Q: What does PBEsol give for RbTlO$_{2}$ [R$\bar{3}$m]?
A: The volume is 16.6 Å³/atom.

Task: estimate the r²SCAN result for Ba$_{2}$SnPbO$_{6}$ [P4/mmm].
Answer: volume 14.9 Å³/atom

Task: estimate the PET-OMat-S (machine-learned potential) result for cubic perovskite CsPbCl$_{3}$ ((111) biaxial strain, ε = +0.8%).
Answer: volume 37.9 Å³/atom
In the lab, unstrained CsPbCl3 (Pm-3m) shows a volume of 35.22 Å³/atom (diffraction).

Task: estimate the PBE result for Mo2Ru2NiSi4 [P3m1].
Answer: volume 15.5 Å³/atom